{"formula": "RhCo", "case": "thin (110)-oriented layer, about 9 Å thick ({100} on the underlying cubic axes)", "xc": "DFT-r2SCAN", "calculated band gap [eV]": 0.00}
{"formula": "ordered NbCu2Al0.75Ga0.25", "sg": "#139", "xc": "DFT-r2SCAN", "volume [Å³/atom]": 13.8}
{"formula": "Zr2NiGeSi", "sg": "#12", "xc": "DFT-r2SCAN", "density of states within about 0.4 eV of the Fermi level [states/eV per atom]": 0.510, "shear modulus (Hill average) [GPa]": 72.42, "Young's modulus (Hill average) [GPa]": 188.3, "Poisson's ratio (Hill average)": 0.300, "longitudinal speed of sound in a polycrystal [km/s]": 6.048, "transverse speed of sound in a polycrystal [km/s]": 3.233}
{"formula": "Ta4Al2CN", "sg": "#164", "case": "P on the N site, 1 in 4", "xc": "DFT-PBEsol", "substitution energy [eV]": 2.87}
{"formula": "Pb3SeTe2", "sg": "Pmmn", "case": "(010) surface, 12.7 Å film", "xc": "DFT-r2SCAN", "surface energy [J/m2]": 0.17}
{"formula": "Rh2O3", "sg": "Pbcn", "case": "(100) surface, 14.5 Å film", "xc": "r2SCAN+SOC", "remark": "doubtful: it includes the strain energy of another functional's geometry", "surface energy [J/m2]": 1.60}
{"formula": "Nb2CuC", "sg": "P63/mmc", "xc": "DFT-r2SCAN", "density of states within about 0.2 eV of the Fermi level [states/eV per atom]": 0.644}
{"formula": "Sc3GaAl2N6", "sg": "#156", "xc": "r2SCAN+rVV10", "calculated widest gap near the Fermi level [eV]": 3.237, "calculated gap between filled and empty levels [eV]": 3.237}
{"formula": "Cs2AgNbS4", "sg": "#70", "xc": "DFT-r2SCAN", "formation energy [eV/atom]": -1.27}
{"formula": "WCo", "sg": "R-3m", "case": "(10-10) surface, 3.9 Å film", "xc": "DFT-HSE06", "calculated band gap [eV]": 0.00}
{"formula": "InGeI3", "sg": "#63", "case": "(110) facet, 16.5 Å film", "xc": "DFT-PBEsol", "electron affinity [eV]": 3.88}
{"formula": "Rh2In3", "sg": "#164", "xc": "DFT-r2SCAN", "density of states within about 0.2 eV of the Fermi level [states/eV per atom]": 0.616}
{"formula": "Ca6Pd5Ag", "sg": "Cmmm", "case": "(010) surface, 22.3 Å film", "xc": "DFT-r2SCAN", "work function [eV]": 2.87}
{"formula": "Pd3Ni3In14", "sg": "#160", "case": "Co on the Ni site, 1 in 6", "xc": "DFT-HSE06", "density of states within about 0.4 eV of the Fermi level [states/eV per atom]": 0.233}
{"formula": "tetragonal LaVO4", "sg": "I41/amd", "case": "Zn substituting for V, 1 in 6", "xc": "DFT-r2SCAN", "calculated widest gap near the Fermi level [eV]": 2.782, "calculated gap between filled and empty levels [eV]": 0.083, "experimental value": "LaVO4 (P21/c): optical gap = 3.4 eV (roughly, from a Tauc plot that assumes an indirect gap, at room temperature, by diffuse reflectance, on a polycrystal)"}
{"formula": "tiemannite (mercury selenide)", "case": "Co on the Hg site, 6.25% Co", "xc": "DFT-r2SCAN", "net spin moment of the cell [μB]": 2.926, "largest spin moment on one atom [μB]": 2.391}
{"formula": "A15 Mo3Sn", "sg": "#223", "xc": "vdW-DF2", "density of states within about 0.4 eV of the Fermi level [states/eV per atom]": 0.662}
{"formula": "NaAlPb2O6", "sg": "#146", "case": "Pd on the Na site, 1 in 4", "xc": "SCAN+rVV10", "remark": "doubtful: it includes the strain energy of another functional's geometry", "substitution energy [eV]": 3.20}
{"formula": "Ag3VSSe3", "sg": "R3m", "xc": "WC", "calculated widest gap near the Fermi level [eV]": 0.572, "calculated gap between filled and empty levels [eV]": 0.572}
{"formula": "MgCu2SiSe3Te", "sg": "Cm", "case": "(010) surface, 12.2 Å film", "xc": "DFT-HSE06", "mean distance to the nearest neighbour [Å]": 2.367, "distance between the film's outermost nuclei [Å]": 12.21, "shortest distance between two atoms [Å]": 2.214}
{"formula": "HfCo4As2", "sg": "#136", "case": "Si on the As site, 1 in 8", "xc": "DFT-r2SCAN", "lattice constant a [Å]": 6.995, "lattice constant c [Å]": 3.757, "mean distance from the doped site to its 6 nearest neighbours [Å]": 2.314, "change in volume per atom [%]": -0.850}
{"formula": "ordered CuGa0.5Al0.5Te2", "sg": "#42", "xc": "WC", "remark": "doubtful: the gap is so narrow that the bands may be crossed or inverted", "calculated band gap [eV]": 0.14, "experimental value": "CuGa0.5Al0.5Te2 (alloy, I-42d): band gap = 1.42 eV (nanostructure)"}
{"formula": "La4HfAs5", "sg": "I4", "xc": "DFT-HSE06", "calculated band gap [eV]": 0.00}
{"formula": "FeIr2Ni", "sg": "#119", "xc": "SevenNet-l3i5 (machine-learned potential)", "lowest optical phonon at the zone centre (negative if imaginary) [cm⁻¹]": 103.0}